Simulation summary

PBE predicts that tetragonal Nd2NiO4 in I4/mmm (under an applied pressure of 9 GPa) (remark: not the ground state) has a volume strain εV of -5.132 %. PBE gives monoclinic Pt3PdSiGe3 in Pm a calculated band gap of 0.0 eV. When AuMg (Pm-3m) is measured, a = 3.259 Å (CsCl type). PBE gives CsCl-type AuMg a density ρ of 10.20 g/cm^3, a ⟨dNN⟩ of 2.860 angstrom, a lattice parameter a of 3.303 angstrom and an average nearest-neighbor distance at the 8-coordinate Mg site of 2.860 angstrom. r2SCAN predicts that hexagonal HgS in P6_3mc (remark: doubtful) has an arithmetic mean of the Voigt and Reuss shear moduli of 13.20 GPa, an aggregate Young's modulus Y (VRH) of 36.82 GPa, a C11 of 77.45 GPa, a C12 of 54.01 GPa, a C13 of 43.49 GPa and a C33 of 88.16 GPa. Experiment gives Ti3Al (P63/mmc) a volume of 16.72 Å³/atom (300 K, diffraction). LDA gives cubic Ti3Al in Fm-3m a V/N of 16 Å3/atom. When KNbO3 (Amm2) is measured, the volume is 12.94 Å³/atom (diffraction). PBEsol predicts that orthorhombic KNbO3 has a V/N of 13 Å3/atom. PBEsol gives orthorhombic Ca2TiSnO6 in Amm2 a density ρ of 4.567 g/cm^3, a ⟨dNN⟩ of 1.997 angstrom, a lattice parameter a of 7.814 angstrom, a b-axis lattice constant of 5.564 angstrom, a length of lattice vector c of 5.732 angstrom and an average nearest-neighbor distance at the 12-coordinate Ca site of 2.819 angstrom. LDA gives YPtSb in F-43m (-2% biaxial strain in the (001) plane) a conduction-band effective mass of 0.05 m_e. PBEsol gives orthorhombic Pb2ZrSnO6 in Amm2 a maximum distance from Sn to its first-shell neighbors of 2.119 angstrom. r2SCAN gives orthorhombic Pd3Nb2S8 in Pbam (at the lattice parameters of Pd3Nb2Se8) (remark: doubtful: a control may not isolate what it is meant to, or may not be quite as described) a conduction-band effective mass of 0.80 m_e. r²SCAN+rVV10 gives Ge9Si in R3m a directionally averaged hole effective mass (harmonic mean) of 0.072 m_e. LAK gives rhombohedral Mg2CdZn5S8 in R3m a conduction-band effective mass of 0.24 m_e. PET-OMAD-S (machine-learned potential) predicts that monoclinic ScInGaN3 in Cm has an incompressibility of 147 GPa. vdW-DF predicts that tetragonal ordered Hf0.5Ti0.5N in P4/mmm (shear strain of +2.4% between the [100] and [001] directions) has an electronic density of states near the Fermi level (within about 0.2 eV) of 0.444 states/eV per atom, a mean Fermi speed of 6.836 10⁵ m/s, a strain energy Es of 2.456 meV per atom and a shear component of the stress tensor of 3.077 GPa. MACE-MPA-0 (machine-learned potential) gives orthorhombic WFeCo2P2 in Pmc2_1 ((001)-plane biaxial strain: -4.5%, cell clamped out of plane) a strain energy Es of 93.13 meV per atom and a ⟨σ∥⟩ (tension positive) of -34.78 GPa. WC gives orthorhombic K4AgInH8 in Cmmm an enthalpy of formation of 0.0 eV per atom.